When SrIn2O4 in C2/m (in the SrBi2O4 lattice) is calculated with DFT (LDA), the orientationally averaged effective hole mass (harmonic average) is 1.987 m₀.
We ran DFT-HSE06 on Mn2Ga5 in P4/mbm and found that its density of states within about 0.4 eV of the Fermi energy is 0.348 states/eV per atom, its spin polarization near E_F is -12.91 % and its maximum spin magnetic moment on a single atom is 3.743 μ_B. In the lab, Mn2Ga5 (P4/mbm) shows an ordered moment of 1.777 μB (for Mn, neutron diffraction).